ZnTe [P63/mmc, hexagonal]
functional: LDA
near-Fermi-level density of states (DOS, window half-width ≈ 0.4 eV): 0.312 states/eV per atom
E − E_WZ: 249.4 meV/atom

AlB2-type MgB2 [P6/mmm]
functional: revPBE
near-Fermi-level density of states (DOS, window half-width ≈ 0.4 eV): 0.233 states/eV per atom

body-centered cubic Na
functional: PBE
near-Fermi-level density of states (DOS, window half-width ≈ 0.4 eV): 0.466 states/eV per atom
G_VRH: 2.75 GPa
Young's modulus (Voigt–Reuss–Hill average): 7.38 GPa
C11: 8.89 GPa
C12: 7.38 GPa
C44: 6.01 GPa
experimental value: shear modulus = 2.53 GPa, Young's modulus = 6.8 GPa (bcc, 298 K), C11 = 7.3 GPa (cubic, single crystal, 298 K, adiabatic), C12 = 6.3 GPa (single crystal, 298 K), C44 = 4.2 GPa (300 K)

Mg4Ag3Au [Im-3m, cubic]
functional: PBEsol
near-Fermi-level density of states (DOS, window half-width ≈ 0.4 eV): 0.288 states/eV per atom
maximum zone-centre phonon frequency ω_max of the modelled cell: 259.7 1/cm
mixing enthalpy with respect to Pm-3m MgAg and Pm-3m MgAu: -4.113 meV/atom

HfTaC2 [P4/nmm, tetragonal], 2/2 superlattice
functional: PBEsol
near-Fermi-level density of states (DOS, window half-width ≈ 0.4 eV): 0.247 states/eV per atom
G_VRH: 221.9 GPa
Young's modulus (Voigt–Reuss–Hill average): 532.2 GPa
Poisson's ratio (Hill): 0.199
polycrystalline longitudinal elastic wave velocity v_l: 6.540 km/s
transverse sound velocity v_t of the polycrystalline aggregate: 4.009 km/s
experimental value: HfTaC2 (alloy, Fm-3m): Young's modulus = 549 GPa (95.7% dense)

rock-salt ZrC
functional: r²SCAN
near-Fermi-level density of states (DOS, window half-width ≈ 0.4 eV): 0.142 states/eV per atom
orientationally averaged unscreened plasma frequency: 3.220 eV
orientationally averaged ρλ figure of merit: 32.35 10⁻¹⁶ Ω m²

Sc4CuAu3 [Im-3m, cubic]
functional: rSCAN
near-Fermi-level density of states (DOS, window half-width ≈ 0.4 eV): 0.682 states/eV per atom

TaTiRh6 [Fm-3m]
functional: PBEsol
near-Fermi-level density of states (DOS, window half-width ≈ 0.4 eV): 0.717 states/eV per atom
G_VRH: 160.7 GPa
Young's modulus (Voigt–Reuss–Hill average): 404.1 GPa
maximum zone-centre phonon frequency ω_max of the modelled cell: 273.8 1/cm
mixing enthalpy with respect to Pm-3m TiRh3 and Pm-3m TaRh3: -3.968 meV/atom
Poisson's ratio (Hill): 0.257

CsCl-type TaW
functional: PBE
near-Fermi-level density of states (DOS, window half-width ≈ 0.4 eV): 0.717 states/eV per atom
mixing energy relative to W and Ta in the Im-3m structure: -95.50 meV/atom

antiperovskite La3InN [Pm-3m, cubic]
functional: rSCAN
near-Fermi-level density of states (DOS, window half-width ≈ 0.4 eV): 0.485 states/eV per atom

fcc Li
functional: AM05
near-Fermi-level density of states (DOS, window half-width ≈ 0.4 eV): 0.486 states/eV per atom
G_VRH: 6.15 GPa
Young's modulus (Voigt–Reuss–Hill average): 15.85 GPa
C11: 14.94 GPa
C12: 11.31 GPa
C44: 13.04 GPa
experimental value: Li (bcc, Im-3m): Young's modulus = 11 GPa (298 K); Li (phase not stated): shear modulus = 4.24 GPa (83 K)

diamond-cubic Ge
functional: LDA
near-Fermi-level density of states (DOS, window half-width ≈ 0.4 eV): 0.036 states/eV per atom

B2 RhAl
functional: PBEsol
near-Fermi-level density of states (DOS, window half-width ≈ 0.4 eV): 0.284 states/eV per atom
orientationally averaged unscreened plasma frequency: 4.922 eV
orientationally averaged ρλ figure of merit: 16.99 10⁻¹⁶ Ω m²

YLu2B6 [R-3m, rhombohedral]
functional: WC
near-Fermi-level density of states (DOS, window half-width ≈ 0.4 eV): 0.294 states/eV per atom

B1 TiC
functional: PBE
near-Fermi-level density of states (DOS, window half-width ≈ 0.4 eV): 0.166 states/eV per atom
orientationally averaged unscreened plasma frequency: 3.563 eV
orientationally averaged ρλ figure of merit: 23.68 10⁻¹⁶ Ω m²

NiRuAl2 [Fm-3m, cubic]
functional: PBEsol
near-Fermi-level density of states (DOS, window half-width ≈ 0.4 eV): 0.363 states/eV per atom
G_VRH: 92.70 GPa
Young's modulus (Voigt–Reuss–Hill average): 240.2 GPa
maximum zone-centre phonon frequency ω_max of the modelled cell: 347.9 1/cm
mixing enthalpy with respect to Pm-3m RuAl and Pm-3m NiAl: -26.45 meV/atom
Poisson's ratio (Hill): 0.296

Ru [Fm-3m]
functional: PW91
near-Fermi-level density of states (DOS, window half-width ≈ 0.4 eV): 1.071 states/eV per atom

Ti3InN4 [Pm-3m, cubic]
functional: LDA
near-Fermi-level density of states (DOS, window half-width ≈ 0.4 eV): 0.440 states/eV per atom
G_VRH: 160.3 GPa
Young's modulus (Voigt–Reuss–Hill average): 403.4 GPa
mixing enthalpy with respect to Fm-3m TiN and Fm-3m InN: 261.2 meV/atom
Poisson's ratio (Hill): 0.259
polycrystalline longitudinal elastic wave velocity v_l: 8.662 km/s

Pd [Fm-3m]
functional: PW91
remark: doubtful
near-Fermi-level density of states (DOS, window half-width ≈ 0.4 eV): 1.601 states/eV per atom

hcp Cd [P63/mmc, hexagonal]
functional: PBEsol
near-Fermi-level density of states (DOS, window half-width ≈ 0.4 eV): 0.268 states/eV per atom

Si2GeC [P-4m2]
functional: GFN1-xTB (tight binding)
near-Fermi-level density of states (DOS, window half-width ≈ 0.4 eV): 0.111 states/eV per atom

rock-salt ScAs [Fm-3m, cubic]
functional: PBE
near-Fermi-level density of states (DOS, window half-width ≈ 0.4 eV): 0.146 states/eV per atom

Hf3TiC4 [Pm-3m, cubic]
functional: PBEsol
near-Fermi-level density of states (DOS, window half-width ≈ 0.4 eV): 0.157 states/eV per atom
G_VRH: 186.7 GPa
Young's modulus (Voigt–Reuss–Hill average): 450.0 GPa
maximum zone-centre phonon frequency ω_max of the modelled cell: 604.9 1/cm
mixing enthalpy with respect to Fm-3m TiC and Fm-3m HfC: 46.44 meV/atom
Poisson's ratio (Hill): 0.205

Ta2MoB6 [R-3m, rhombohedral]
functional: PBEsol
near-Fermi-level density of states (DOS, window half-width ≈ 0.4 eV): 0.387 states/eV per atom
G_VRH: 194.2 GPa
Young's modulus (Voigt–Reuss–Hill average): 483.8 GPa
maximum zone-centre phonon frequency ω_max of the modelled cell: 849.4 1/cm
Poisson's ratio (Hill): 0.245
polycrystalline longitudinal elastic wave velocity v_l: 7.291 km/s

D03 Ta3W
functional: PBEsol
near-Fermi-level density of states (DOS, window half-width ≈ 0.4 eV): 1.051 states/eV per atom
G_VRH: 76.42 GPa
Young's modulus (Voigt–Reuss–Hill average): 206.8 GPa
maximum zone-centre phonon frequency ω_max of the modelled cell: 183.8 1/cm
mixing energy relative to W and Ta in the Im-3m structure: -43.43 meV/atom
Poisson's ratio (Hill): 0.353

Al [Fm-3m]
functional: PBE
near-Fermi-level density of states (DOS, window half-width ≈ 0.4 eV): 0.409 states/eV per atom

RuPd [P4/mmm, tetragonal]
functional: PBEsol
near-Fermi-level density of states (DOS, window half-width ≈ 0.4 eV): 1.397 states/eV per atom
G_VRH: 127.6 GPa
Young's modulus (Voigt–Reuss–Hill average): 331.1 GPa
maximum zone-centre phonon frequency ω_max of the modelled cell: 225.5 1/cm
Poisson's ratio (Hill): 0.298
polycrystalline longitudinal elastic wave velocity v_l: 5.976 km/s

TiIn2 [P4/mmm, tetragonal]
functional: r²SCAN
near-Fermi-level density of states (DOS, window half-width ≈ 0.4 eV): 0.558 states/eV per atom
near-E_F spin polarization: -5.01 %
largest single-site spin moment (m_max): 0.679 μ_B

Mg5Al3 [Amm2, orthorhombic]
functional: r²SCAN
near-Fermi-level density of states (DOS, window half-width ≈ 0.4 eV): 0.391 states/eV per atom

L12 AlCu3 [Pm-3m, cubic]
functional: PBEsol
near-Fermi-level density of states (DOS, window half-width ≈ 0.4 eV): 0.297 states/eV per atom
G_VRH: 53.15 GPa
Young's modulus (Voigt–Reuss–Hill average): 142.6 GPa
maximum zone-centre phonon frequency ω_max of the modelled cell: 302.6 1/cm
mixing energy relative to Cu and Al in the Fm-3m structure: -190.8 meV/atom
Poisson's ratio (Hill): 0.342
experimental value: AlCu3 (bcc, Im-3m): Young's modulus = 81.4 GPa (polycrystal, 873 K)

Hf3TaC4 [Pm-3m, cubic]
functional: PBEsol
remark: doubtful
near-Fermi-level density of states (DOS, window half-width ≈ 0.4 eV): 0.199 states/eV per atom

In [I4/mmm]
functional: r2SCAN+rVV10
near-Fermi-level density of states (DOS, window half-width ≈ 0.4 eV): 0.413 states/eV per atom